Experimentally, GaAs (F-43m) has a volume of 22.59 Å³/atom (diffraction). We ran DFT-PBEsol on zinc-blende GaAs [F-43m] and found that its atomic volume is 23.0 Å3/atom.
When Mg2STe [P3m1] is calculated with DFT (LDA), the atomic volume is 26.8 Å3/atom.
When CuPt-ordered GaAlAs2 is calculated with DFT-r2SCAN, the atomic volume is 22.9 Å3/atom.
When Li2LuIn [No. 225] is calculated with MACE-MPA-0 (machine-learned potential), the atomic volume is 19.4 Å3/atom.
We ran MACE-MPA-0 (machine-learned potential) on In4GaP2As3 [No. 160] ((11-20) biaxial strain, ε = +0.5%) and found that its atomic volume is 27.6 Å3/atom.
We ran revPBE on RuPd2Ni3Si3 [Amm2] (+1.5% biaxial strain in the (001) plane) and found that its atomic volume is 13.0 Å3/atom.
When WVS2Se2 [No. 187] (uniaxial strain ε = +1% along [1-100]) is calculated with PBE+D3(BJ), the atomic volume is 18.2 Å3/atom.
We ran DFT-PBE on ZnCuRh4O8 [No. 216] ((111) biaxial strain, ε = -1.2%) and found that its atomic volume is 11.3 Å3/atom.